Simulation summary

- Rb2Na3Br5 (C2/m), neutral Br vacancy (next to 4 Na), 30-atom cell: r²SCAN+rVV10 net magnetic moment of the simulation cell (spin only) 1 μ_B, maximum atom-resolved spin moment 0.054 μ_B
- AuCu5, (10-10) film, about 12 Å thick ({11-20} on the underlying hexagonal axes): GGA-PBEsol vacuum work function 4.50 eV
- Al<sub>4</sub>Ti<sub>3</sub>C<sub>6</sub> (R-3m, No. 166), Hf replacing Ti (HfTi) (site 2 of 2), 1 in 12: HSE substitution energy -0.21 eV
- CsPbCO<sub>3</sub>F (P-6m2, No. 187), Ge replacing C (GeC), 1 in 6: HSE (remark: doubtful: the cell's symmetry or starting geometry may have kept it from a lower structure) calculated largest energy gap near the Fermi level 4.757 eV, calculated energy of the lowest unoccupied state relative to the highest occupied state 4.757 eV [experiment: undoped CsPbCO3F (P-6m2): band gap 4.15 eV]
- TiZnGa(11-20) slab (P-6m2, No. 187), 4.2 Å film: HSEsol (remark: doubtful: it includes the strain energy of another functional's geometry) surface energy 1.60 J/m^2
- Mn2FePdNi2 (P4mm), (110) surface, 3.9 Å film: r²SCAN total magnetic moment per atom 2.25 μ_B/atom
- TiNi<sub>9</sub>Sb<sub>2</sub> (P4/mmm, No. 123), neutral antisite Sb on the Ti sublattice (SbTi), 48-atom cell, from the pure elements: HSE (remark: doubtful: it includes the strain energy of another functional's geometry) defect formation energy 1.16 eV
- In2GaP2Sb (Imm2), Pb substituting for Ga, 1 in 5: HSE substitution energy 2.07 eV